DFT results

Li2PbGeS4 [I-42m] by r2SCAN+D3 => computed minimum direct band gap 2.71 eV
fangite (Tl₃AsS₄) by rev-vdW-DF2 => computed minimum direct band gap 1.40 eV [experimental value: band gap = 1.8 eV]
orthorhombic In₂Ba₂Se₅ [Pbca] by BEEF-vdW => computed minimum direct band gap 1.40 eV
orthorhombic Ga₂Na₂GeS₆ [Fdd2] by revPBE+D3 => computed minimum direct band gap 2.85 eV [experimental value: band gap = 3.29 eV (orthorhombic)]
γ-Ag2WO4 [Fd-3m] by PBE+U => computed minimum direct band gap 1.57 eV [experimental value: band gap = 3.21 eV (powder, diffuse reflectance)]
α-MoO₃ [Pnma] by r2SCANh => computed minimum direct band gap 4.16 eV [experimental value: MoO3 (orthorhombic alpha-MoO3, Pnma): smallest direct gap = 3.2 eV (nanostructure, diffuse reflectance spectroscopy)]
cubic BaSnO3 [Pm-3m] by vdW-DF-cx => computed minimum direct band gap 1.33 eV [experimental value: smallest direct gap = 3.57 eV (cubic perovskite, single crystal, 300 K, STEM-EELS)]
monoclinic KAsSe₂ [Cc] by HSE06 => computed minimum direct band gap 2.49 eV
hexagonal Fe₂BP₃O₁₂ [P6₃/m] by PBE+D3 (remark: D3 may have made this false) => computed minimum direct band gap 1.35 eV
orthorhombic SnSr₂S₃F₂ [Pnma] by HSE06 => computed minimum direct band gap 3.31 eV
cubic Co₃O₄ by HSE06 => computed minimum direct band gap 3.54 eV
LiClO4 [Pnma] by SCAN => computed minimum direct band gap 7.16 eV
orthorhombic CaSiN₂ [Pbca] by optB88-vdW => computed minimum direct band gap 3.55 eV [experimental value: optical gap = 4.5 eV (at an unstated temperature, by diffuse reflectance)]
monoclinic AuRbI₃ [C2/m], geometry optimized at the r²SCAN+rVV10 level by QSGW => computed minimum direct band gap 1.63 eV
monoclinic Pb₂O₃ [P2₁/c], r2SCAN-optimized structure by HSE06 => computed minimum direct band gap 2.17 eV
tetragonal TlInTe2 [I4/mcm] by PBE => computed minimum direct band gap 0.75 eV
monoclinic CoP₂ [P2₁/c] by r2SCANh => computed minimum direct band gap 0.89 eV [experimental value: band gap = 0.34 eV (powder, temperature dependence of resistivity)]
monoclinic SnTl₂S₃ [C2/m] by HSE06 => computed minimum direct band gap 1.70 eV [experimental value: band gap = 1.44 eV (monoclinic)]
Sr3Cu2Sc2O5S2 [I4/mmm] by PBE => computed minimum direct band gap 1.66 eV [experimental value: band gap = 3.11 eV (powder, diffuse reflectance)]
Pd3P2S8 [P-3m1], on the r2SCAN+rVV10 structure by G₀W₀@r2SCAN, plus r2SCAN's shift by spin-orbit coupling => computed minimum direct band gap 2.72 eV
Tl2O [R-3m] by PBE0 => computed minimum direct band gap 1.87 eV
Cu3PS4 [Pmn21], on the r2SCAN structure by CAM-B3LYP => computed minimum direct band gap 5.19 eV
SrIn2O4 [Pnma], on the r2SCAN structure by HISS => computed minimum direct band gap 4.46 eV [experimental value: band gap = 3.6 eV (tunnel structure)]
cubic Mg₂Si [Fm3̄m] by rVV10 => computed minimum direct band gap 1.84 eV [experimental value: smallest direct gap = 2.17 eV]
orthorhombic ZnY₂BaO₅ [Pnma] by LDA => computed minimum direct band gap 3.12 eV
tetragonal AuCsBr₃ perovskite [I4/mmm] by HSE06, corrected for spin-orbit coupling => computed minimum direct band gap 1.55 eV [experimental value: optical gap = 1.6 eV (distorted perovskite, optical reflectivity)]
ZrSeS [P3m1], on the r2SCAN+rVV10 structure by PBEsol-1/2 => computed minimum direct band gap 2.40 eV
rocksalt BaS [Fm3̄m] by r2SCANh => computed minimum direct band gap 3.28 eV [experimental value: smallest direct gap = 3.94 eV (NaCl type, single crystal, 2 K, direct gap at X point)]
wurtzite-derived BeSiN₂ by B3LYP => computed minimum direct band gap 7.35 eV
beta-UO₃ [P2₁] by revTPSS => computed minimum direct band gap 1.52 eV [experimental value: band gap = 2.17 eV (experimental value quoted from Idriss)]
monoclinic ZrCl₄ [P2/c] by HSE06 => computed minimum direct band gap 5.14 eV
tetragonal YPO₄, r2SCAN-optimized structure by G₀W₀@HSE06 => computed minimum direct band gap 9.74 eV [experimental value: optical gap = 8.55 eV (powder, 7 K, exciton peak in VUV luminescence excitation spectrum)]